DFT results

MnFeNi intermetallic in I4mm / revTPSS (remark: doubtful: the cells may be in different spin or electronic states, so their differences needn't come from the stated change) / magnetic moment: 0.2 μB per atom
Fe2PbOS2 in Pmmn / LDA / magnetic moment: 0.9 μB per atom
Co3Ga2Sn2 intermetallic in Cm / LDA / magnetic moment: 0.2 μB per atom
WVSe2Te2 in P-6m2, on the lattice of WMoSe2Te2 / LDA / magnetic moment: 0.1 μB per atom
indium manganese oxide InMnO3 in P63/mmc, -2.4% biaxial strain in the (0001) plane, other dimensions held / PBE+U (remark: not the ground state) / magnetic moment: 0.8 μB per atom
lead hafnium ruthenium oxide Pb2HfRuO6 in C2/m / vdW-DF2 / magnetic moment: 0.2 μB per atom
europium cadmium zinc phosphide EuCdZnP2 in P3m1, -1.5% biaxial strain in the (11-20) plane / PBEsol / magnetic moment: 1.4 μB per atom
MnNi3Al2 intermetallic in I4/mmm, I4/mmm order with 67% unlike pairs / PBEsol / magnetic moment: 0.7 μB per atom
cubic Co3O4 / WC (remark: not the ground state) / magnetic moment: 0.4 μB per atom
TaNb2MoCo8 in P3m1 / r²SCAN+rVV10 / magnetic moment: 1.2 μB per atom
iron cobalt nickel boride Fe2CoNiB4 in Pm, +3% biaxial strain in the (010) plane / PBEsol / magnetic moment: 0.2 μB per atom
hafnium cobalt boride Hf3Co5B2 in P4/mbm / PBE / magnetic moment: 0.0 μB per atom
manganese iron germanide MnFeGe2 in P21, +1.6% uniaxial strain along [100], other dimensions held / LDA / magnetic moment: 0.8 μB per atom
iron palladium boride FePdB2 in Amm2 / PW91 / magnetic moment: 0.4 μB per atom
Ag5BiMnO6 in P-31c / r2SCAN / magnetic moment: 0.0 μB per atom
barium cobalt molybdenum oxide Ba2CoMoO6 in P4/mmm / PW91 / magnetic moment: 0.3 μB per atom
rubidium vanadium aluminum oxide Rb2V2Al2O7 in P1 / PBE+U / magnetic moment: 0.3 μB per atom
ZnMnPI in P3m1 / PBE (remark: not the ground state) / magnetic moment: 1.2 μB per atom
CrWSb2 in P-3m1 / PW91 / magnetic moment: 0.9 μB per atom
barium niobium chromium oxide Ba3Nb2CrO9 in P-3m1 / PBE+U / magnetic moment: 0.1 μB per atom
CoAg3 intermetallic in P-6m2 / rSCAN / magnetic moment: 0.5 μB per atom
CdCl2-type CoCl2 / PBEsol / magnetic moment: 1.0 μB per atom
VNa3P2O8 in C2/c / r2SCAN / magnetic moment: 0.1 μB per atom
strontium titanium hafnium oxide SrTi2HfO6 in R32, at 1.5 GPa / PBE / magnetic moment: 0.2 μB per atom
Mn6SnGeC2 in P4/mmm, -3% biaxial strain in the (001) plane / PBEsol / magnetic moment: 0.6 μB per atom; vs lab value: unstrained MnSn0.166667Ge0.166667C0.333333 (alloy, Pm-3m): saturation moment per atom = 0.144 μB (1.8 K, isothermal magnetization M(H))
chromium tungsten nitride CrWN2 in P-6m2, -1.5% biaxial strain in the (0001) plane, other dimensions held / PBE / magnetic moment: 0.0 μB per atom
yttrium nickel boride YNiB4 in I4/mmm / PBE / magnetic moment: 0.0 μB per atom
sodium manganese chloride Na2MnCl4 in Pbam, +3% uniaxial strain along [001] / LDA+U / magnetic moment: 0.7 μB per atom
NiFe in C2/m, -1.5% biaxial strain in the (001) plane / LDA / magnetic moment: 1.6 μB per atom; vs lab value: unstrained Fe0.5Ni0.5 (alloy, Fm-3m): saturation moment per atom = 1.65 μB (magnetisation)
manganese platinum silver germanide MnPtAgGe in F-43m / LDA / magnetic moment: 1.0 μB per atom
iron nickel oxide FeNiO4, free-standing 2D crystal / LDA / magnetic moment: 0.3 μB per atom
copper cobalt selenide Cu2CoSe3 in P-6m2 / PBE / magnetic moment: 0.3 μB per atom